{"compound": "Hf4TiN5", "space_group": "I4/mmm", "system": "+1% biaxial strain in the (001) plane, other dimensions held", "method": "LDA", "mean density of states in a window of roughly ±0.2 eV centred on E_F [states/eV per atom]": 0.358, "total energy per atom referenced to zero strain [meV/atom]": 5.455, "mean in-plane stress σ_∥ (positive = tensile) [GPa]": 7.498}
{"compound": "lithium hexachloroniobate (LiNbCl6)", "space_group": "R-3", "method": "PBEsol", "enthalpy of formation [eV per atom]": -1.45}
{"compound": "Fe4 Ni1", "space_group": "Fmmm", "system": "-1% (001) biaxial strain", "method": "EAM (force field)", "total energy per atom referenced to zero strain [meV/atom]": 2.672, "mean in-plane stress σ_∥ (positive = tensile) [GPa]": -3.767}
{"compound": "Al1 N3 Sc2", "space_group": "C2/m", "system": "uniaxial strain ∥ [100]: -3%", "method": "PET-MAD-S 1.6+D3(BJ) (machine-learned potential)", "atomic volume [Å³/atom]": 10.0}
{"compound": "ilmenite magnesium metastannate", "method": "r²SCAN+D3(BJ)", "C33 [GPa]": 251.1, "C44 [GPa]": 79.72, "ν (Hill average)": 0.275, "v_L (polycrystal) [km s⁻¹]": 7.022, "transverse sound velocity v_t of the polycrystalline aggregate [km s⁻¹]": 3.910, "elastic Debye temperature θ_D [K]": 579.8}
{"compound": "Co1 Mg1 O6 Sr3", "space_group": "R-3c", "system": "AFM, alternating (0001) planes", "method": "r2SCAN", "calculated energy band gap [eV]": 0.00}
{"compound": "Ge2 Pb1 Si1", "space_group": "Pmm2", "method": "AM05", "enthalpy of formation [eV per atom]": 0.24}
{"compound": "α-Ga2O3", "space_group": "R-3c", "system": "at 3 GPa", "method": "GFN1-xTB (tight binding)", "atomic volume [Å³/atom]": 10.2, "expt.": "Ga2O3 (C2/m) at ambient pressure: volume = 10.44 Å³/atom (273 K, diffraction)"}
{"compound": "Ga8 S1 Se7", "space_group": "P3m1", "system": "under 1 GPa pressure", "method": "PBE+D3(BJ)", "ΔV/V [%]": -2.994}
{"compound": "niobium phosphide (NbP)", "space_group": "I4_1md", "system": "+1.6% (001) biaxial strain", "method": "PET-OMAD-S (machine-learned potential)", "lowest zone-center optical phonon frequency (negative if imaginary) [cm^-1]": 167.6}
{"compound": "Mo2Ru3Co", "space_group": "Cm", "system": "+0.8% uniaxial strain along [010]", "method": "PBE", "calculated energy band gap [eV]": 0.00}
{"compound": "CuH2AsO4", "space_group": "Pna21", "system": "-1.5% uniaxial strain along [010]", "method": "PBE", "total energy per atom referenced to zero strain [meV/atom]": 0.186, "stress along the uniaxial loading direction (positive for tension) [GPa]": -0.335}
{"compound": "Al8 Cu4 Lu1", "space_group": "I4/mmm", "system": "+0.5% (001) biaxial strain", "method": "LDA", "mean density of states in a window of roughly ±0.4 eV centred on E_F [states/eV per atom]": 0.270}
{"compound": "TeMoO6", "space_group": "P4/mmm", "method": "MACE-MPA-0 (machine-learned potential)", "atomic volume [Å³/atom]": 14.1}
{"compound": "Al1 As1 Ga1 N1", "space_group": "I-4m2", "method": "PBE", "atomic volume [Å³/atom]": 16.6}
{"compound": "N2 S1 Zr2", "space_group": "P-3m1", "system": "+1.2% (11-20) biaxial strain", "method": "PBEsol", "average electron effective mass [m0]": 0.42}